Computed values

learned potential, on a structure that it relaxed and DFT didn't run on hexagonal LaIrSn (112̄1) in P6̄2m finished: C adsorption energy from a machine-learned potential (geometry optimized with that potential, not DFT) = 2.30 eV
r2SCAN+rVV10 run on Hf2Sb3Te in P4/nmm, (100) surface finished: work function φ = 4.78 eV
DFT-r2SCAN run on rhombohedral Na₃SiHS₃ in R3m finished: mass density = 1.86 g/cc, energy relative to competing phases = 18 meV/atom, cohesive energy Ec = 3.45 eV/atom
DFT-r2SCAN run on orthorhombic Tb₃Cu₄Sn₄ in Immm finished: mass density = 8.85 g/cc, energy relative to competing phases = -18 meV/atom, Fermi-level density of states = 0.20 per eV per atom
DFT-r2SCAN run on monoclinic Mg₂Pt₂SnSi in P2₁/m finished: mass density = 9.09 g/cc, energy relative to competing phases = 47 meV/atom, cohesive energy Ec = 4.50 eV/atom, Fermi-level density of states = 0.29 per eV per atom
DFT-r2SCAN run on MgRhZn2 in I4/mmm finished: mass density = 7.51 g/cc, energy relative to competing phases = 18 meV/atom, cohesive energy Ec = 2.93 eV/atom, Fermi-level density of states = 0.35 per eV per atom
DFT-r2SCAN run on layered hexagonal MgMoN₂ finished: cell volume per atom = 9.6 Å³ per atom; vs measured: volume = 9.68 Å³/atom (298 K, diffraction)
r2SCAN+U run on monoclinic vanadyl molybdate in Cm (remark: the magnetic order is undecided) finished: largest site-resolved magnetic moment = 0.34 Bohr magnetons, magnetization = 0.13 T, energy advantage of parallel spin alignment over the best alternative arrangement = 0.0 meV per magnetic atom; vs measured: VMoO5 (P4/n): ordered moment = 0.41 μB (for V, 2 K, neutron powder diffraction)